Simulation summary

wurtzite SnC, neutral C monovacancy (V_C), cell size N_atoms = 36 by GGA-PBEsol → mean outward relaxation of the nearest neighbours around the defect -0.078 Å, displacement d_max of the most displaced host atom 0.079 Å
MgSr2B2O6 (No. 12), (100) surface plane, 4.0-Å-thick slab by HSE06@PBE → calculated energy gap 4.10 eV; vs experiment: bulk MgSr2B2O6 (C2/m): optical gap 7.21 eV (single crystal, UV cut-off edge in transmission)
GaInS3 (No. 155), (10-10) surface plane, 3.7-Å-thick slab by PBE+D4 (remark: doubtful: it includes the strain energy of another functional's geometry) → γ_surf 0.30 J m-2
NbO2 (C2/m), (100) surface, 6.1 Å film by r²SCAN → vacuum work function 2.71 eV
InGaNAs (R3m), (11-20) surface, 3.7 Å film by GGA-PBE → ionisation energy 5.39 eV
Al2CdS4 (No. 141) by PBE0@PBE → calculated maximum gap around the Fermi energy 4.222 eV, calculated occupied-unoccupied gap 4.222 eV; vs experiment: Al2CdS4 (tetragonal, I-4): band gap 4.2 eV (approximate)
Mn3IrN (R-3m) by GGA-PBE (remark: not the ground state) → DOS spin polarization near E_F 23.23 %, maximum site-projected spin moment 2.578 Bohr magnetons
ordered Sn0.25Si0.75 (No. 31), (100) surface plane, hydrogen-terminated film, 8.1 Å thick by rVV10 → conduction band minimum below the vacuum level 3.64 eV
Sn2GeSeTe2 (No. 156), (11-20) surface plane, 6.4-Å-thick slab by HSE06@PBE → calculated E_g^dir 0.883 eV
CrKS2 (No. 166), neutral Cr monovacancy (V_Cr), 28-atom supercell, elemental reference states by GGA-PBE → E_f 3.78 eV
NiCo (No. 166) by WC → DOS within ~0.2 eV of E_F 1.068 states/eV per atom, mean Fermi velocity ⟨v_F⟩ 3.466 10⁵ m/s, DOS spin polarization near E_F -70.38 %, maximum site-projected spin moment 1.631 Bohr magnetons; vs experiment: NiCo (alloy, Fm-3m): ordered moment 1.8 μB (for Co, neutron diffuse scattering)
CuCo4IrMoW (No. 6) by MS2 → calculated energy gap 0.00 eV
MgRuSn4 (I4/mcm), Cd substituting for Mg, 1 in 4 by BLYP (remark: doubtful) → DOS within ~0.4 eV of E_F 0.258 states/eV per atom
cubic BAs (No. 216) by HSE06@PBE → calculated E_g^dir 4.065 eV; vs experiment: smallest direct gap 4.12 eV (zinc blende, 300 K, spectroscopic ellipsometry)
Ni3TeP3Cl3 (R3), sheet, 1 layer by PBE+D3(BJ) → DOS within ~0.2 eV of E_F 0.565 states/eV per atom
Mo2NbS6 (No. 8), 2D sheet, thickness of 2 layers by PBE+D3(BJ) → DOS within ~0.2 eV of E_F 0.435 states/eV per atom
ordered Ge1.5Si1.5N4 (No. 44) by GGA-PBE → lattice constant a 5.679 Å, b 5.703 Å, c lattice constant 8.052 Å
PtNi3 (C2/m), (100) surface, 8.5 Å film by GGA-PBE → γ_surf 1.77 J m-2
HgCd2Mg2TeSe4 (No. 5), (100) surface plane, 4.8-Å-thick slab by PET-OMAD-S (machine-learned potential) → γ_surf 0.55 J m-2
Cs2O (No. 166), (11-20) surface plane, 6.4-Å-thick slab by HSE06@PBE → calculated E_g^dir 1.874 eV; vs experiment: bulk Cs2O (R-3m): smallest direct gap 2.2 eV (powder, 4.2 K, optical absorption)
CdZnLi4Cl8 (No. 216) by GGA-PBE → v_t (polycrystal) 2.047 km/s, Debye temperature from elastic wave velocities 246.4 K
GeAsSe, neutral Se on the Ge site (Se_Ge) (site 1 of 2) in a sheet, cell size N_atoms = 24 by GGA-PBE → calculated maximum gap around the Fermi energy 0.818 eV, calculated occupied-unoccupied gap 0.818 eV
TiNiGe (Pnma) by GGA-PBE (remark: doubtful: it includes the strain energy of another functional's geometry) → E_f -0.64 eV per atom
hexagonal GaTe (P63/mmc) by PBE+D3 → E_f -0.37 eV per atom; vs experiment: GaTe (C2/m): formation enthalpy -78.8 kJ/mol (298 K, calorimetry)